DFT results

W2MoReSe8 (space group Pm, no. 6) by optB88-vdW => computed VBM–CBM gap 0.0 eV
Cd2Cl3Br (space group P3m1) by LDA => computed VBM–CBM gap 2.6 eV
Y3In4N7 (space group C2/m), on the lattice of Y3Sc4N7 by PBE => computed VBM–CBM gap 1.5 eV
CdMnTe2 (space group P-3m1), -3% uniaxial strain along [0001] by LDA (VWN) => computed VBM–CBM gap 0.0 eV; vs experiment: unstrained CdMnTe2 (alloy, F-43m): band gap 2.1 eV (293 K, optical absorption edge)
LaCd2Ge2 (space group P-3m1, no. 164) by PBEsol => computed VBM–CBM gap 0.0 eV
Cs2Se (space group P63/mmc) by HSE06@PBE => computed VBM–CBM gap 2.7 eV
HfSiO4 (space group Cmmm), +1.5% uniaxial strain along [001], other dimensions held by HSE06@PBE => computed VBM–CBM gap 3.7 eV; vs experiment: unstrained HfSiO4 (amorphous): band gap 6.0 eV
Al4NbRu5 (space group P4/m, no. 83), +1.5% shear strain between [110] and [001] by optB86b-vdW => computed VBM–CBM gap 0.0 eV
Ga5AlN6 (space group Cm, no. 8), -2.4% biaxial strain in the (001) plane by HSE06@PBE => computed VBM–CBM gap 3.7 eV
PtNi3Ge2Si2 (space group Pm), +0.75% biaxial strain in the (001) plane by LDA => computed VBM–CBM gap 0.0 eV
Rb12IClBr10 (space group C2/m, no. 12), at 4.5 GPa by LDA => computed VBM–CBM gap 4.0 eV
NbN (space group I41md, no. 109) by WC => computed VBM–CBM gap 0.3 eV; vs experiment: NbN (δ, cubic, Fm-3m): band gap 0 eV (a metal, no gap)
Zr2TiSiO8 (space group I-4m2, no. 119), -1% biaxial strain in the (001) plane by PBEsol => computed VBM–CBM gap 3.5 eV
ordered Si0.5Ge0.25Sn0.25 (space group Pmm2, no. 25) by PBE0 (remark: doubtful: the step to a band edge, which was taken from another method's bands, may not hold here) => computed VBM–CBM gap 1.3 eV
KF (space group Fm-3m) by SCAN => computed VBM–CBM gap 6.9 eV; vs experiment: band gap 10.8 eV
Pb2ZrTiO6 (space group P4mm) by PBE => computed VBM–CBM gap 2.4 eV